compound, space group, system, functional, remark, result, expt.
Mo3Rh2Pt, P4/mmm, on the lattice of V3Rh2Pt, OFR2, -, DOS near E_F (about ±0.2 eV) 0.638 states/eV per atom, -
CaAg3Ga, I4mm, -, DFT (r2SCAN), -, ΔE_f -0.2 eV atom⁻¹, -
Ca3AlGa2Si2NbO14, C2, -, DFT (r2SCAN), -, lattice parameter along the a axis 13.99 Å; unit-cell parameter b 8.062 Å; lattice constant c 4.956 Å; density ρ 3.920 g/cc; average nearest-neighbor distance 1.806 Å; conventional unit cell angle β 90.47 degrees, -
Ta6TeS3, Amm2, -, rVV10, -, volume 20 Å^3/atom, -
Zn4Te3O, P-43m, -, DFT (PBEsol), -, ΔE_f -0.5 eV atom⁻¹, -
RbYS2, R-3m, on the lattice of CsYS2, PBE0-1/3, -, calculated E_g (direct) 5.061 eV, -
MgHg2Te3, Cmc2_1, -, DFT (LDA), -, volume 34 Å^3/atom, -
NaBeP, P4/nmm, -, PET-OMat-S+D3(BJ) (machine-learned potential), -, "lowest zone-center optical phonon frequency (negative if imaginary) 159.7 cm-1; average κ_L at 300 K 11.84 W m-1 K-1; κ_L perpendicular to c at 300 K 14.83 W m-1 K-1; c-axis phonon thermal conductivity κ_ph at T = 300 K 5.859 W m-1 K-1; κ_l,avg (300 K, no isotope scattering) 11.84 W m-1 K-1", -
B3Al2P2Sb3, R3m, -, hybrid DFT (HSE06), -, volume 19 Å^3/atom, -
HfZrSe2Te2, C2/m, -, r²SCAN+rVV10, -, DOS near E_F (about ±0.2 eV) 0.092 states/eV per atom, -
CaIn2SnO6, R3, -0.75% biaxial strain in the (10-10) plane, DFT (r2SCAN), -, ε_s 11, -
Ti2CuGe, P4/mmm, -0.5% biaxial strain in the (001) plane, PET-OMat-S (machine-learned potential), without LO-TO splitting, highest phonon wavenumber at q = 0 (without LO–TO splitting) 316 cm-1, -
ScIrSi3, I4mm, on the lattice of YIrSi3, PBEsol+SOC, -, DOS near E_F (about ±0.2 eV) 0.314 states/eV per atom, -
RbScZnBr6, P312, -, DFT (LDA), doubtful: it includes the strain energy of another functional's geometry, ΔE_f -1.7 eV atom⁻¹, -
Y2IrSi, Amm2, -, mBEEF, -, calculated bandgap 0.0 eV, -
Ca2HfZrSbP3, Pm, -, DFT (r2SCAN), -, lowest zone-center optical phonon frequency (negative if imaginary) 80.61 cm-1, -
calcium metavanadate, C2/m, -, r²SCAN+D3(BJ)-ATM, -, average ε_∞ 3.735; isotropically averaged refractive index n(λ → ∞) 1.933, -
TiMnIrNi, Pmmm, -, MACE-MPA-0 (machine-learned potential), not the ground state, lowest zone-center optical phonon frequency (negative if imaginary) 144.3 cm-1, -
cadmium selenogallate, P-42m, -, hybrid DFT (HSE06), -, volume 26 Å^3/atom, CdGa2Se4 (I-4): volume 25.28 Å³/atom (diffraction)
Ca2CuSnN, P4/mmm, -, DFT (r2SCAN), -, c-axis resistivity–mean free path product 21.44 10⁻¹⁶ Ω m², -
Ga2Al2BSb5, R3m, -, hybrid DFT (HSE06), -, volume 27 Å^3/atom, -
Sn4Ge7Si, P3m1, -, MS2, doubtful: it includes the strain energy of another functional's geometry, ΔE_f 0.1 eV atom⁻¹, -
Al3PAs2, P63mc, -, DFT (r2SCAN), -, "density ρ 3.280 g/cc; average nearest-neighbor distance 2.415 Å; lattice parameter along the a axis 3.958 Å; lattice constant c 19.53 Å; ⟨d_NN⟩ (Al site, 4-fold coordination) 2.430 Å", -
SrCd5O6, C2/m, -, hybrid DFT (HSE06), -, largest normal-mode wavenumber at the simulation cell's Brillouin-zone center 474.4 cm-1, -